{"formula": "YNbO4", "sg": "P2/c", "case": "ε_[100] = -1.2%, uniaxial", "xc": "HSE", "lattice constant a [Å]": 5.035, "lattice constant b [Å]": 5.456, "lattice constant c [Å]": 5.310, "density [g/cm³]": 5.625, "mean distance to the nearest neighbour [Å]": 1.955, "shortest distance from O to its first shell of neighbours [Å]": 1.843, "experimental value": "unstrained YNbO4 (C2/c): density 5.52 g/cm³"}
{"formula": "SnSeTe", "sg": "P-3m1", "xc": "rVV10", "lattice constant a [Å]": 4.246, "lattice constant c [Å]": 11.25, "density [g/cm³]": 6.153, "mean distance to the nearest neighbour [Å]": 2.985, "shortest distance from Se to its first shell of neighbours [Å]": 2.921, "longest distance from Se to its first shell of neighbours [Å]": 3.309}
{"formula": "SrCaBi2O6", "sg": "R3", "xc": "r²SCAN", "lattice constant a [Å]": 6.027, "lattice constant c [Å]": 14.54, "density [g/cm³]": 6.987, "mean distance to the nearest neighbour [Å]": 2.185, "shortest distance from Sr to its first shell of neighbours [Å]": 2.495, "longest distance from Sr to its first shell of neighbours [Å]": 2.737}
{"formula": "ordered Hf0.5Ti0.5Ge2", "sg": "Amm2", "case": "(001) plane strained biaxially by +1.2%", "xc": "r²SCAN", "lattice constant a [Å]": 3.754, "lattice constant b [Å]": 3.769, "lattice constant c [Å]": 14.59, "density [g/cm³]": 8.318, "mean distance to the nearest neighbour [Å]": 2.659, "shortest distance from Ti to its first shell of neighbours [Å]": 2.723}
{"formula": "Rb2NaRhBr6", "sg": "P-3m1", "xc": "r²SCAN", "lattice constant a [Å]": 7.428, "lattice constant c [Å]": 6.971, "density [g/cm³]": 3.870, "mean distance to the nearest neighbour [Å]": 2.757, "mean distance from Br to its nearest neighbour [Å]": 2.515}
{"formula": "Ba2IrZnN", "sg": "P4/mmm", "case": "ε_[110] = +2%, uniaxial", "xc": "r²SCAN", "lattice constant a [Å]": 5.826, "lattice constant c [Å]": 3.766, "density [g/cm³]": 7.098, "mean distance to the nearest neighbour [Å]": 2.612, "shortest distance from Ba to its first shell of neighbours [Å]": 2.913, "longest distance from Ba to its first shell of neighbours [Å]": 2.913}
{"formula": "Sc2InGaN4", "sg": "P2/m", "case": "+2.4% biaxial strain in the (001) plane", "xc": "r²SCAN", "lattice constant a [Å]": 5.546, "lattice constant b [Å]": 3.278, "lattice constant c [Å]": 5.504, "density [g/cm³]": 5.853, "mean distance to the nearest neighbour [Å]": 2.255, "shortest distance from Sc to its first shell of neighbours [Å]": 2.237}
{"formula": "In7NP6", "sg": "R3m", "xc": "r²SCAN", "lattice constant a [Å]": 4.092, "lattice constant c [Å]": 70.22, "density [g/cm³]": 4.909, "mean distance to the nearest neighbour [Å]": 2.470}
{"formula": "W3Pt", "sg": "P2/m", "xc": "r²SCAN", "lattice constant a [Å]": 2.703, "lattice constant b [Å]": 4.182, "lattice constant c [Å]": 5.621, "density [g/cm³]": 19.66, "mean distance to the nearest neighbour [Å]": 2.694, "mean distance from W to its 12 nearest neighbours [Å]": 2.830}
{"formula": "Ge5SSeTe3", "sg": "Cm", "case": "-1% biaxial strain in the (001) plane", "xc": "HSE", "lattice constant a [Å]": 7.523, "lattice constant b [Å]": 4.019, "lattice constant c [Å]": 16.72, "density [g/cm³]": 5.659, "mean distance to the nearest neighbour [Å]": 2.655, "shortest distance from Te to its first shell of neighbours [Å]": 2.791}
{"formula": "SnSi6C", "sg": "P3m1", "xc": "GGA-PBEsol", "lattice constant a [Å]": 3.726, "lattice constant c [Å]": 12.63, "density [g/cm³]": 3.271, "mean distance to the nearest neighbour [Å]": 2.270, "shortest distance from C to its first shell of neighbours [Å]": 2.197, "longest distance from C to its first shell of neighbours [Å]": 2.204}
{"formula": "Ag6TaNbS8", "sg": "P-4m2", "xc": "r²SCAN", "lattice constant a [Å]": 8.582, "lattice constant c [Å]": 6.068, "density [g/cm³]": 4.375, "mean distance to the nearest neighbour [Å]": 2.410, "mean distance from Ag to its 4 nearest neighbours [Å]": 2.545}
{"formula": "B8 BaO", "case": "ε_[1-100] = -2.4%, uniaxial", "xc": "r²SCAN", "lattice constant a [Å]": 3.732, "lattice constant c [Å]": 6.630, "density [g/cm³]": 6.249, "mean distance to the nearest neighbour [Å]": 2.703, "shortest distance from Ba to its first shell of neighbours [Å]": 2.703, "longest distance from Ba to its first shell of neighbours [Å]": 2.751, "experimental value": "unstrained BaO (rock salt, Fm-3m): density 5.992 g/cm³ (298 K, X-ray density)"}
{"formula": "ordered Mg0.4Zn0.6O", "sg": "I4/mmm", "xc": "r²SCAN", "lattice constant a [Å]": 3.003, "lattice constant c [Å]": 21.20, "density [g/cm³]": 5.639, "mean distance to the nearest neighbour [Å]": 2.115}
{"formula": "ordered Si0.5Sn0.5", "sg": "P-6m2", "case": "at a pressure of 1.5 GPa", "xc": "HSE", "lattice constant a [Å]": 4.195, "lattice constant c [Å]": 6.928, "density [g/cm³]": 4.617, "mean distance to the nearest neighbour [Å]": 2.466, "shortest distance from Si to its first shell of neighbours [Å]": 2.354, "longest distance from Si to its first shell of neighbours [Å]": 2.578}
{"formula": "SnGeSTe", "sg": "Pm", "case": "-0.5% biaxial strain in the (100) plane", "xc": "GGA-PBEsol", "lattice constant a [Å]": 4.572, "lattice constant b [Å]": 4.046, "lattice constant c [Å]": 5.818, "density [g/cm³]": 5.421, "mean distance to the nearest neighbour [Å]": 2.674, "shortest distance from Sn to its first shell of neighbours [Å]": 2.717}
{"formula": "wurtzite MgSe", "xc": "r²SCAN", "lattice constant a [Å]": 4.216, "lattice constant c [Å]": 6.805, "density [g/cm³]": 3.274, "mean distance to the nearest neighbour [Å]": 2.570, "mean distance from Se to its 4 nearest neighbours [Å]": 2.572, "experimental value": "a = 4.145, c = 6.723 Å (hexagonal); MgSe (phase not stated): density 4.21 g/cm³"}
{"formula": "ordered Cd0.25Hg0.75Te", "sg": "R3m", "xc": "r²SCAN", "lattice constant a [Å]": 4.648, "lattice constant c [Å]": 45.47, "density [g/cm³]": 7.171, "mean distance to the nearest neighbour [Å]": 2.843}
{"formula": "Li3TaSe2Te2", "sg": "Cmm2", "case": "+1.5% uniaxial strain along [010]", "xc": "r²SCAN", "lattice constant a [Å]": 8.721, "lattice constant b [Å]": 9.600, "lattice constant c [Å]": 6.443, "density [g/cm³]": 3.786, "mean distance to the nearest neighbour [Å]": 2.531, "shortest distance from Li to its first shell of neighbours [Å]": 2.597}
{"formula": "MgInBr2Cl", "sg": "P4/mmm", "case": "ε_[110] = +2%, uniaxial", "xc": "HSE", "lattice constant a [Å]": 5.404, "lattice constant c [Å]": 4.869, "density [g/cm³]": 3.907, "mean distance to the nearest neighbour [Å]": 2.782, "shortest distance from Cl to its first shell of neighbours [Å]": 2.434, "longest distance from Cl to its first shell of neighbours [Å]": 2.434}
{"formula": "CaIn2B2O7", "sg": "R32", "case": "at 2 GPa", "xc": "r²SCAN", "lattice constant a [Å]": 4.986, "lattice constant c [Å]": 25.95, "density [g/cm³]": 3.595, "mean distance to the nearest neighbour [Å]": 1.592, "mean distance from the In site to its 4 nearest neighbours [Å]": 2.037}
{"formula": "RuAsP", "sg": "Pmn21", "xc": "r²SCAN", "lattice constant a [Å]": 2.947, "lattice constant b [Å]": 5.282, "lattice constant c [Å]": 6.047, "density [g/cm³]": 7.301, "mean distance to the nearest neighbour [Å]": 2.352, "shortest distance from Ru to its first shell of neighbours [Å]": 2.346, "experimental value": "RuAsP (loellingite, Pnnm): density 7.41 g/cm³ (298 K)"}
{"formula": "BaMg2O3", "sg": "Immm", "case": "(010) plane strained biaxially by -0.75%", "xc": "GGA-PBEsol", "lattice constant a [Å]": 3.542, "lattice constant b [Å]": 4.204, "lattice constant c [Å]": 10.52, "density [g/cm³]": 4.957, "mean distance to the nearest neighbour [Å]": 2.141, "shortest distance from Mg to its first shell of neighbours [Å]": 2.006}
{"formula": "wurtzite CdTe", "sg": "P63mc", "xc": "HSE", "lattice constant a [Å]": 4.637, "lattice constant c [Å]": 7.597, "density [g/cm³]": 5.634, "mean distance to the nearest neighbour [Å]": 2.842, "shortest distance from Te to its first shell of neighbours [Å]": 2.842, "longest distance from Te to its first shell of neighbours [Å]": 2.846, "experimental value": "a = 4.57, c = 7.47 Å (hexagonal), density 5.9 g/cm³ (wurtzite, 300 K)"}
{"formula": "CsRbH4N2", "sg": "Pm", "xc": "r²SCAN", "lattice constant a [Å]": 5.000, "lattice constant b [Å]": 4.100, "lattice constant c [Å]": 6.576, "density [g/cm³]": 3.124, "mean distance to the nearest neighbour [Å]": 1.515, "β of the conventional cell [°]": 99.15}
{"formula": "ordered Sr0.5Ca0.5O", "sg": "R-3m", "xc": "r²SCAN", "lattice constant a [Å]": 3.526, "lattice constant c [Å]": 17.33, "density [g/cm³]": 4.264, "mean distance to the nearest neighbour [Å]": 2.473}
{"formula": "Ti2ZrVGe2", "sg": "P-4m2", "case": "(001) plane strained biaxially by -1.5%", "xc": "r²SCAN", "lattice constant a [Å]": 3.667, "lattice constant c [Å]": 7.330, "density [g/cm³]": 6.456, "mean distance to the nearest neighbour [Å]": 2.610, "shortest distance from Ge to its first shell of neighbours [Å]": 2.618, "longest distance from Ge to its first shell of neighbours [Å]": 2.744}
{"formula": "MgScGaO4", "sg": "Imma", "xc": "r²SCAN", "lattice constant a [Å]": 5.944, "lattice constant b [Å]": 6.068, "lattice constant c [Å]": 8.453, "density [g/cm³]": 4.422, "mean distance to the nearest neighbour [Å]": 1.942}
{"formula": "Sc3ZnAl2", "sg": "P4/mmm", "xc": "r²SCAN", "lattice constant a [Å]": 3.313, "lattice constant c [Å]": 10.38, "density [g/cm³]": 3.708, "mean distance to the nearest neighbour [Å]": 2.899, "shortest distance from Zn to its first shell of neighbours [Å]": 2.864, "longest distance from Zn to its first shell of neighbours [Å]": 2.864}
{"formula": "MgGa2SiN4", "sg": "I-42m", "xc": "r²SCAN", "lattice constant a [Å]": 4.538, "lattice constant c [Å]": 8.505, "density [g/cm³]": 4.700, "mean distance to the nearest neighbour [Å]": 1.841}
{"formula": "paramontroseite VO2", "case": "(010) plane strained biaxially by +2.4%", "xc": "r²SCAN", "lattice constant a [Å]": 9.509, "lattice constant b [Å]": 2.823, "lattice constant c [Å]": 4.923, "density [g/cm³]": 4.168, "mean distance to the nearest neighbour [Å]": 1.861, "shortest distance from O to its first shell of neighbours [Å]": 1.859, "experimental value": "VO2 (Pnma): a = 9.39, b = 2.93, c = 4.89 Å (diffraction, on the paper's own axes); unstrained VO2 (paramontroseite, orthorhombic, Pnma): density 4 g/cm³"}
{"formula": "Rb2HfBr4I2", "sg": "C2/m", "case": "ε_[010] = -1.2%, uniaxial", "xc": "r²SCAN", "lattice constant a [Å]": 13.80, "lattice constant b [Å]": 7.624, "lattice constant c [Å]": 7.832, "density [g/cm³]": 4.487, "mean distance to the nearest neighbour [Å]": 2.894, "shortest distance from I to its first shell of neighbours [Å]": 2.874}